[r2SCAN+D3(BJ)-ATM] lanthanum tantalate in #88 (remark: without LO-TO splitting): maximum zone-center phonon frequency (no LO-TO splitting) = 828 cm⁻¹ [experiment: LaTaO4 (P21/c): highest zone-centre phonon = 832 cm⁻¹ (polycrystal, 97.5% dense, infrared reflectivity fit)]
[HISS] MgScWO₄ in #74: DOS near EF (about ±0.4 eV) = 0.199 states/eV per atom
[PBEsol] NiRhAl₂ in #160: elastic-constant Debye temperature TD = 461.9 K
[EAM (force field)] L21 TiCo₂Al, uniaxially strained by +2% along [110] (remark: doubtful): E_strain = -0.277 meV atom⁻¹, uniaxial stress σ (positive in tension) = 0.181 GPa
[PBEsol] CsCdBi in P4/nmm, +1.8% shear strain between [100] and [001]: lowest optical phonon frequency at Γ (imaginary shown as negative) = 23.45 cm⁻¹
[HSE06] BaCu2 in P6/mmm, on the lattice of BaAu2: theoretical band gap = 0.00 eV
[WC+SOC] LaRhAu2 in I4/mmm: DOS near EF (about ±0.2 eV) = 0.222 states/eV per atom, average electron speed at the Fermi level = 6.056 10⁵ m/s
[PBEsol] KTaAs2 in I-42d: hole effective mass (harmonic mean over directions) = 0.532 mₑ
[PBEsol] AgCuCdSnS₄ in #82: ΔHf = -0.40 eV/atom
[SevenNet-0 (machine-learned potential)] MnRu₂As in #225 (remark: without LO-TO splitting): maximum zone-center phonon frequency (no LO-TO splitting) = 229 cm⁻¹
[PBEsol] InVO₂ in #166: atomic volume = 12.9 A^3/atom
[AM05] Ag₂SnPbBr₆ in #8: ΔHf = -0.64 eV/atom